Formula, Space group, Case, Theory, Remark, Result, expt.
HgZn5SeTe5, No. 156, "Cu incorporated on the Zn sublattice (Cu_Zn) (site 2 of 5), 1 in every 15 substituted", RPBE, doubtful: it includes the strain energy of another functional's geometry, substitution energy 1.48 eV, -
titanium niobium aluminum carbide (TiNbAlC), No. 187, "(11-20)-oriented surface, 7.6 Å slab", DFT (r2SCAN), -, work function 3.38 eV, -
Mg-Al compound MgAl2, No. 164, "(10-11)-oriented surface, 7.6 Å slab", DFT-PBEsol, -, surface energy 0.80 J/m2, -
Cu, -, "(0001)-oriented film, approximately 13 Å thick, with Rh on the outermost Cu sites", DFT (LDA), -, work function 5.78 eV, -
1T-HfS2, -, "two-dimensional structure, 4 monolayers", PBE+D3(BJ), -, ionization energy 6.30 eV, -
GaSe, -, "neutral Se vacancy in a sheet, 36-atom cell", hybrid DFT (HSE06), doubtful, ionization energy 5.93 eV, -
MnSb, P63/mmc, "Cr substituting for Mn, 1 in 16", DFT-PBEsol, -, substitution energy 0.24 eV, -
Ca2Sn2SiGeO10, No. 5, -, rigid-ion Morse (force field), -, transverse speed of sound in a polycrystal 3.124 km/s; elastic Debye temperature 444.9 K, -
In4AlP3As2 (010) surface, No. 8, 6.2 Å slab, DFT-PBEsol, -, mean distance to the nearest neighbour 2.487 Å; distance between the film's outermost nuclei 4.835 Å; shortest distance between two atoms 2.329 Å, -
RbAu, Pm-3m, "neutral Rb interstitial, 32-atom cell, Rb-rich", PET-MAD-S 1.6+D3(BJ) (machine-learned potential), -, defect formation energy 0.84 eV, -
Hf4CN2, I4/mmm, "(100) surface, 11.2 Å film", WC, -, density of states within about 0.2 eV of the Fermi level 0.471 states/eV per atom, -
tantalum selenide (TaSe2), No. 194, "two-dimensional structure, 4 monolayers", optB88-vdW, -, work function 5.57 eV, "TaSe2 (P63/mmc): work function = 5.5 eV (film, 4 layers, in-situ ultraviolet photoemission)"
Ni-Cu-Al compound NiCu2Al, No. 166, "(11-20)-oriented surface, 6.5 Å slab", DFT-PBEsol, -, mean distance to the nearest neighbour 2.428 Å; distance between the film's outermost nuclei 5.767 Å; shortest distance between two atoms 2.291 Å, -
B20 CoSi (001) surface, No. 198, 13.2 Å slab, DFT (LDA), -, work function 4.77 eV, CoSi (P213): work function = 4.87 eV (polycrystal)
Hg2AsI, R3m, "sheet, 1 layer", r²SCAN+D4, -, energy of formation -0.11 eV/atom, -
Pt-Sn compound PtSn4, No. 68, -, DFT (r2SCAN), -, volume 23.9 Å³/atom, volume = 23.39 Å³/atom (diffraction)